First-principles data

Q: What does DFT-HSE06 give for LiUVO6 (P-1)?
A: The calculated band gap Eg is 4.1 eV.

Task: estimate the DFT-HSE06 result for Cu2MnBr8 (P-1).
Answer: calculated band gap Eg 1.5 eV

Task: estimate the DFT-HSE06 result for BaLa2Ge2S8 (Cc).
Answer: calculated band gap Eg 3.4 eV

Task: estimate the DFT-HSE06 result for Ca3Ti2O7 (Cmcm).
Answer: calculated band gap Eg 3.8 eV
In the lab, Ca3Ti2O7 (Cmc21) shows a band gap of 3.94 eV (single crystal, 300 K, optical absorption).

Q: What does DFT-r2SCAN give for Cu4AuGa (Pmmn)?
A: The calculated band gap Eg is 0.0 eV.

Task: estimate the DFT-HSE06 result for ordered CoAs0.75P0.25 (Pm).
Answer: calculated band gap Eg 0.0 eV

Q: What does DFT-HSE06 give for BiZnIn2O6 (R3)?
A: The calculated band gap Eg is 0.8 eV.

Q: What does r2SCAN+U give for TBCCO-2201 (I4/mmm)?
A: The calculated band gap Eg is 0.2 eV.

Q: What does DFT-r2SCAN give for CsB3S5 (P212121)?
A: The calculated band gap Eg is 3.0 eV.

Task: estimate the r2SCAN+rVV10 result for Cd2BeBr6 (C2/c).
Answer: calculated band gap Eg 3.4 eV

Task: estimate the DFT-HSE06 result for C15H10BrClO (P-1).
Answer: calculated band gap Eg 2.9 eV

Task: estimate the r2SCAN+rVV10 result for CsNa5Te3 (Cmcm).
Answer: calculated band gap Eg 2.5 eV

Task: estimate the DFT-HSE06 result for C13H8Br3CuN2O (Pc).
Answer: calculated band gap Eg 2.6 eV

Task: estimate the DFT-HSE06 result for Ca2ScInO (P4/mmm).
Answer: calculated band gap Eg 0.0 eV

Task: estimate the DFT-HSE06 result for C8H4Cu3IN8 (C2/m).
Answer: calculated band gap Eg 3.1 eV

Task: estimate the GW (G0W0@r2SCAN) result for LaAuO3 (Pbcm).
Answer: calculated band gap Eg 3.7 eV